Calculated properties

Task: estimate the DFT-PBE result for GaInN2 (R3m).
Answer: theoretical density 6.343 g/cm^3, nearest-neighbor distance averaged over all atoms 2.017 Å, lattice constant a 3.394 Å, c-axis lattice parameter 16.73 Å and average distance from the N site to its 4 nearest neighbors 2.085 Å

Q: What does DFT-PBE give for SnSi4Ge5 (Cm)?
A: The volume is 23.4 Å³/atom.

Q: What does DFT-PBEsol give for Ge2SiN4 (I-42d) (+1% equibiaxial strain in (001))?
A: The lattice constant a is 6.802 Å, the c-axis lattice parameter is 6.543 Å, the theoretical density is 5.033 g/cm^3, the nearest-neighbor distance averaged over all atoms is 1.777 Å, the shortest Ge–neighbor distance in the first coordination shell is 1.854 Å and the longest center-to-vertex distance in the Ge coordination polyhedron is 1.858 Å.

Q: What does MACE-MPA-0 (machine-learned potential) give for WZrSe5 (I4mm) (at a pressure of 6 GPa)?
A: The volume is 26.5 Å³/atom.

Q: What does PBE0@PBE give for HfSi5N8 (I-4) (under uniaxial strain of +1.6% in the [001] direction, other dimensions fixed)?
A: The calculated electronic band gap is 5.41 eV.

Q: What does DFT-PBEsol give for a sheet of ZrSnSe4 (+2% uniaxial strain in its plane, at right angles to a shortest lattice vector)?
A: The workfunction is 5.82 eV.

Q: What does DFT-PBEsol give for HfTi2BaO6 (R32) (using the BaSc2HfO6 cell parameters)?
A: The nearest-neighbor distance averaged over all atoms is 2.038 Å and the average distance from the Ti site to its 6 nearest neighbors is 2.096 Å.

Task: estimate the DFT-PBE result for TiZrO2 (P-6).
Answer: formation energy per atom -2.57 eV per atom

Task: estimate the DFT-PBE result for Ta4WCN4 (P3m1).
Answer: mean density of states in a window of roughly ±0.2 eV centred on EF 0.212 states/eV per atom

Q: What does PET-OMat-S+D3(BJ) (machine-learned potential) give for MgGeSb2 (Pna2_1) (+1% equibiaxial strain in (001))?
A: The volume is 31.6 Å³/atom.

Q: What does DFT (LDA) give for Cd2SeTe (P3m1) (+2.4% biaxial strain in the (0001) plane)?
A: The volume is 30.5 Å³/atom.

Task: estimate the PET-OMat-S (machine-learned potential) result for SnNiFe2 (Ama2).
Answer: volume 13.7 Å³/atom

Task: estimate the DFT-PBEsol result for MnCs2S2 (Ibam) (-0.75% strain applied along the [001] axis).
Answer: highest spin moment of any atom 4.151 Bohr magnetons, energy relative to the unstrained structure 0.278 meV atom⁻¹ and uniaxial stress (+ tensile, − compressive) -0.342 GPa

Task: estimate the DFT-r2SCAN result for wurtzite InSb (+1.5% strain applied along the [1-100] axis).
Answer: calculated electronic band gap 0.00 eV
As measured, unstrained InSb (zincblende, F-43m) has a band gap of 0.17 eV (300 K).

Task: estimate the DFT (LDA) result for IrW (P4/nmm).
Answer: theoretical density 21.29 g/cm^3, nearest-neighbor distance averaged over all atoms 2.679 Å, lattice constant a 2.730 Å, c-axis lattice parameter 7.869 Å and average distance from the Ir site to its 14 nearest neighbors 2.893 Å

Q: What does vdW-DF-C09 give for Ti2Ta5C6Si (R3m) (using the Ta5V2C6Si cell parameters)?
A: The mean density of states in a window of roughly ±0.4 eV centred on EF is 0.393 states/eV per atom.

Task: estimate the PW91 result for bcc Mo (+1.2% strain applied along the [111] axis).
Answer: mean density of states in a window of roughly ±0.2 eV centred on EF 0.623 states/eV per atom and mean Fermi speed 8.080 10⁵ m/s

Q: What does rSCAN give for LaLuAl2O6 (P4/mmm) (at 4.5 GPa)?
A: The calculated electronic band gap is 3.74 eV.

Task: estimate the PBE+D3 result for AlInSb2 (R3m) (+2.25% [11-20]/[0001] shear strain).
Answer: energy relative to the unstrained structure 1.131 meV atom⁻¹ and τ 0.492 GPa

Q: What does SCAN give for La2ScTaO7 (Cmmm) (on the lattice of La2LuTaO7)?
A: The effective mass of electrons is 1.85 m0.

Task: estimate the PBE0 result for ZnCdSe2 (P3m1).
Answer: calculated electronic band gap 2.20 eV
When ZnCdSe2 (alloy, F-43m) is measured, the band gap is 2.1 eV (experimental value quoted from Adachi's 2009 compilation).

Task: estimate the DFT-PBE result for wurtzite AlSb (P63mc) (+1.2% biaxial strain in the (0001) plane).
Answer: volume 30.8 Å³/atom
Experimentally, unstrained AlSb (F-43m) has a volume of 28.86 Å³/atom (diffraction).

Task: estimate the PET-OMat-S (machine-learned potential) result for AuRb (Pm-3m) (+1.5% equibiaxial strain in (001)).
Answer: energy relative to the unstrained structure 1.226 meV atom⁻¹ and mean in-plane normal stress in the tension-positive convention 0.355 GPa

Task: estimate the DFT-PBEsol result for GaBi (F-43m) (on the lattice of GaSb).
Answer: nearest-neighbor distance averaged over all atoms 2.648 Å and average distance from the Bi site to its 4 nearest neighbors 2.648 Å